How well do first-principles methods describe C4H8BF4LiO (P21/c)?

### Volume
| source | value | notes |
|---|---|---|
| measured | 9.82 Å³/atom | 110 K, diffraction |
| r²SCAN+rVV10 | 8.93 Å³/atom | calculated |